Calculated properties

barium dititanate (space group Pmmn) by AM05+U => calculated band gap 3.8 eV [measured: BaTi2O5 (C2): band gap = 3.4 eV (single crystal, optical absorption edge)]
V3MoSe2Te6 (space group P3m1) by SCAN => calculated band gap 0.0 eV
Pt2HfSi2 (space group I4/mmm) by PBEsol+SOC => calculated band gap 0.0 eV
SnCdPAs (space group R3m) by DFT-HSE06 => calculated band gap 0.0 eV
zinc silicon nitride (space group P3m1) by DFT-PBEsol => calculated band gap 0.8 eV
MgPb3Se2Te2 (space group R3m) by DFT-HSE06 => calculated band gap 0.9 eV
Ga2InLuN4 (space group P3m1) by DD-PBE0 => calculated band gap 2.0 eV
NiCo2Al (space group P4/mmm) by optB88-vdW => calculated band gap 0.0 eV
NaAuICl (space group R3m) by DD-RSH-CAM => calculated band gap 5.1 eV
Fe7Pd (space group R-3m) by HISS => calculated band gap 0.0 eV
Al2ScN3 (space group Cmc21) by DD-r2SCANH => calculated band gap 4.6 eV
Ta3Mo (space group Immm), at 8 GPa by rVV10 => calculated band gap 0.0 eV
Al3In3Sb2As4 (space group P3m1) by B1WC => calculated band gap 1.0 eV
strontium disulfide (space group Immm) by DFT (LDA) => calculated band gap 0.2 eV [measured: SrS2 (C2/c): band gap = 2.47 eV (nanostructure, diffuse reflectance)]
Ni2PdCo (space group R3m) by HISS (remark: doubtful: the cell isn't fully relaxed) => calculated band gap 0.0 eV
YRbTe2 (space group R3m) by B1WC => calculated band gap 2.2 eV
PdMgBa2 (space group R3m) by DFT-HSE06 => calculated band gap 0.0 eV
Pt5Mg (space group Cmmm), +1.5% uniaxial strain along [100], other dimensions held by HISS => calculated band gap 0.0 eV
alpha-NaFeO2-type HfSrN2, -1% biaxial strain in the (0001) plane by HSEsol => calculated band gap 1.0 eV
potassium cyanide (space group Pmmn) by rSCAN => calculated band gap 5.8 eV
BaSbO3 (space group R3) by DFT-HSE06 => calculated band gap 3.4 eV [measured: BaSbO3 (breathing-distorted cubic perovskite, Fm-3m): smallest direct gap = 2.54 eV (powder, 300 K, diffuse reflectance spectroscopy)]
sulphur trioxide (space group P21/c), +3% biaxial strain in the (010) plane, other dimensions held by HSE06+D3(BJ) => calculated band gap 7.8 eV
SrZn2N2 (space group P-3m1) by PBEsol+D3(BJ) => calculated band gap 0.5 eV [measured: band gap = 1.6 eV (powder)]
Al3Ga2PSb4 (space group R3m), +1.5% shear strain between [0001] and [11-20] by DFT-HSE06 => calculated band gap 0.7 eV